{"formula": "LiCuSbO4", "sg": "P2/m, monoclinic", "case": "compare: mixture", "xc": "BEEF-vdW against the same mixture", "BEEF-vdW decomposition energy ΔE_d (compound minus competing-phase mixture) [meV atom⁻¹]": 65}
{"formula": "VW", "sg": "Imma, orthorhombic", "xc": "r2SCAN", "transport spin polarisation P_t (negative for minority spin) [%]": 0.0}
{"formula": "LaCuPO", "sg": "P4/nmm, tetragonal", "xc": "r2SCAN", "transport spin polarisation P_t (negative for minority spin) [%]": 0.0, "ω_p,min over all directions [eV]": 0.65, "highest Drude plasma frequency along any direction [eV]": 4.15, "resistivity scaling figure of merit ρ_0 × λ [10⁻¹⁶ Ω m²]": 20.0, "(ρλ)_min (best transport axis) [10⁻¹⁶ Ω m²]": 13.6, "ρ × λ (worst-case axis) [10⁻¹⁶ Ω m²]": 420.3}
{"formula": "potassium metavanadate", "sg": "Amm2, orthorhombic", "xc": "r2SCAN, static, by perturbation theory", "powder-averaged static SHG coefficient [pm/V]": 9.32, "static SHG d_max (parallel polarizations) [pm/V]": 16.56}
{"formula": "InPS4", "sg": "I-4", "xc": "HSE06+D3", "mean atomic volume [Å^3/atom]": 23.1, "expt.": "volume 23.87 Å³/atom (diffraction)"}
{"formula": "gallium oxide", "sg": "Pmn2_1, orthorhombic", "xc": "r2SCAN", "total magnetic moment per atom [μB per atom]": 0.00}
{"formula": "WMo3C4", "sg": "P-6m2, hexagonal", "xc": "phonons alone in PBEsol, at 300 K", "300 K mean free path of conduction electrons [nm]": 22.9}
{"formula": "ScAlGe", "sg": "Cmcm", "xc": "r2SCAN", "theoretical density [g/cm^3]": 4.48, "signed distance to the hull of all other phases (positive above) [meV atom⁻¹]": -23, "E_coh per atom [eV/atom]": 4.47, "Fermi-level density of states [per eV per atom]": 0.31}
{"formula": "SrLa3Cd2", "sg": "P4/mmm, tetragonal", "xc": "r2SCAN", "theoretical density [g/cm^3]": 6.03, "E_coh per atom [eV/atom]": 2.86, "Fermi-level density of states [per eV per atom]": 0.988}
{"formula": "RbIn3Sn", "sg": "I4mm, tetragonal", "xc": "r2SCAN", "theoretical density [g/cm^3]": 5.74, "signed distance to the hull of all other phases (positive above) [meV atom⁻¹]": -9, "E_coh per atom [eV/atom]": 2.49, "Fermi-level density of states [per eV per atom]": 0.22}
{"formula": "NaPbSb", "sg": "P63mc", "case": "temperature: 300", "xc": "PET-OMAD, anharmonic (SCPH), at 300 K (on a structure that the potential relaxed and DFT didn't)", "SCPH atomic volume at 300 K using a machine learning interatomic potential [Å^3/atom]": 32.52}
{"formula": "NaBrCl4", "sg": "I4/mcm", "xc": "r2SCAN", "theoretical density [g/cm^3]": 2.62, "E_coh per atom [eV/atom]": 1.96}
{"formula": "Sr2OsH6", "sg": "Fm-3m, cubic", "xc": "r2SCAN", "ω_max(Γ) without LO-TO splitting [1/cm]": 1909, "lowest optic-mode frequency ω_opt,min [1/cm]": 132, "in-phase vibration frequency of H and its periodic replicas [1/cm]": 1184}
{"formula": "SrTa2N4", "sg": "P2/m, monoclinic", "xc": "r2SCAN", "total magnetic moment per atom [μB per atom]": 0.00}
{"formula": "diplatinum silicide", "sg": "I4/mmm, tetragonal", "xc": "r2SCAN", "solar-weighted absorptance of a planar surface [%]": 33, "plasmonic quality factor −ε_1/ε_2 at 633 nm": 0.36, "R at 633 nm [%]": 64, "daylight transmittance at a film thickness of 10 nm [%]": 27}
{"formula": "Lu2Pt", "sg": "Pnma, orthorhombic", "xc": "r2SCAN", "theoretical density [g/cm^3]": 13.06, "signed distance to the hull of all other phases (positive above) [meV atom⁻¹]": -57, "E_coh per atom [eV/atom]": 5.83, "Fermi-level density of states [per eV per atom]": 0.79}
{"formula": "RbRh2P2", "sg": "I4/mmm, tetragonal", "xc": "r2SCAN", "room-temperature resistivity [μΩ·cm]": 20.3}
{"formula": "Na2MgSiS4", "sg": "I-4", "xc": "r2SCAN", "heat of formation [eV/atom]": -1.29}
{"formula": "TlTeO2F", "sg": "Cm, monoclinic", "xc": "LDA", "heat of formation [eV/atom]": -1.38}
{"formula": "Li4TiO4", "sg": "Cmcm", "xc": "r2SCAN", "heat of formation [eV/atom]": -2.58}
{"formula": "Cs2S2O3·H2O", "sg": "C2/m, monoclinic", "xc": "DD-r2SCANH with spin-orbit coupling", "computed band gap [eV]": 7.44}
{"formula": "beta-mercuric iodate", "xc": "r2SCAN+rVV10", "remark": "without LO-TO splitting", "highest optical phonon frequency at Γ [1/cm]": 799}
{"formula": "CeRu3B2", "sg": "P6/mmm, hexagonal", "xc": "r2SCAN", "total magnetic moment per atom [μB per atom]": 0.00}
{"formula": "Li3Ni2Cu3", "sg": "P-62m, hexagonal", "xc": "PET-OMat, Reuss's bound at 300 K (on a structure that the potential relaxed and DFT didn't)", "Reuss-averaged bulk modulus B_R at 300 K (ML potential) [GPa]": 70}